Simulation summary

With MACE-MPA-0 (machine-learned potential), we obtain for HgZnSSe [P3m1, No. 156] a volume of 25.1 Å3/atom.

With MACE-MPA-0 (machine-learned potential), we obtain for Al3As2Sb [I-4m2] (-0.75% uniaxial strain along [001]) a strain energy of 0.229 meV/atom and a tension-positive uniaxial stress of -0.381 GPa.

With r2SCAN+D4, we obtain for B4NPAs2 [Pmm2, No. 25] a computed electronic band gap of 0.00 eV.

Calculations on Ba2TiSnO6 [Fm-3m, No. 225] with MACE-MPA-0 (machine-learned potential) yield a bulk modulus B of 144 GPa.

Calculations on a two-dimensional crystal of BiSbSeTe2 (uniaxial ε = +1.5% along the shortest lattice translation) with HSE06@PBE yield a computed smallest direct gap of 1.389 eV.

Calculations on hexagonal close-packed Ru ((10-10) in-plane biaxial strain of -0.75%) with DFT (PBEsol) yield a volume of 13.2 Å3/atom. When unstrained Ru (P63/mmc) is measured, the volume is 13.55 Å³/atom (diffraction).

Calculations on ScInN2 [P4/mmm, No. 123] with PET-OMAD-S (machine-learned potential) yield a volume of 11.9 Å3/atom.

With WC, we obtain for Ni3Au3Sn2 [Pm, No. 6] a mean density of states in a window of roughly ±0.2 eV centred on E_F of 0.515 states/eV per atom.

Calculations on Sn2FeNbO6 [P4/mmm, No. 123] (under an applied pressure of 6 GPa) with WC yield a computed electronic band gap of 0.00 eV.

With PBE+D3(BJ), we obtain for HfZrSe4 [C2/m, No. 12] ((100) in-plane biaxial strain of +1%) a maximum first-shell bond length around hafnium of 2.678 angstrom and an out-of-plane strain normal to (100) of -0.394 %.

With DFT (PBE), we obtain for C14 HfFe2 [P63/mmc] a volume of 14.3 Å3/atom.

Calculations on VNbO4 [Pmma, No. 51] (FM) with r2SCAN+rVV10 (remark: doubtful: so small a gap may close between the k-points) yield a computed electronic band gap of 0.02 eV.